Simulation summary

Crystal	Space group	Functional	Atomic volume [Å³ per atom]	measured
NbZr5BC4	C2/m, monoclinic	HSE03	14	-
Ba5Se3STe	Imm2	r2SCAN	37	-
MnGe2	Fmmm	PET-OMat-S (machine-learned potential)	14	-
CuPt2Co	R3m, rhombohedral	EAM (force field)	13	-
Y2MgBaO5	Immm, orthorhombic	r2SCAN	14	-
HfY2MgO6	P21/c, monoclinic	MACE-MPA-0 (machine-learned potential)	12	-
Sn5CdTe6	C2/m	r2SCAN	32	-
RbAuS2	Cmcm	HSE06	35	-
Al5Ni4Ru	P4/mmm, tetragonal	r2SCAN+rVV10	12	-
SbS2	C2/m, monoclinic	r2SCAN+D3(BJ)	24	-
MoCaBa2O6	C2/m, monoclinic	r2SCAN	15	MoCaBa2O6 (Fm-3m): volume = 14.71 Å³/atom (diffraction)
Ga3AlS6	Cm, monoclinic	PBEsol	24	-
Zr2Ag4Zn3	Fmmm	SevenNet-l3i5 (machine-learned potential)	18	-
Ba6Au3Sb2As	Immm	PBEsol	32	-
Sn4S5	I4/m, tetragonal	MACE-MPA-0 (machine-learned potential)	25	-
Cu3Au2	R-3m, rhombohedral	r2SCAN+rVV10	15	-
GaAlNAs	Pmn21	PBEsol	15	-
AgAuMn	I4mm, tetragonal	SevenNet-0 (machine-learned potential)	17	-
Al8RhNi3	Pm-3m, cubic	r2SCAN	15	-
ZrTe2	R-3m, rhombohedral	rVV10	32	-
Bi2In2Ba2P	C2/m, monoclinic	r2SCAN	33	-
Ga2YLa	P4/mmm, tetragonal	PET-OMat-S (machine-learned potential)	25	-
Co3ZrTi2	P4/mmm, tetragonal	MACE-MPA-0 (machine-learned potential)	14	-
RbNaTlBi	R3m	PBEsol	38	-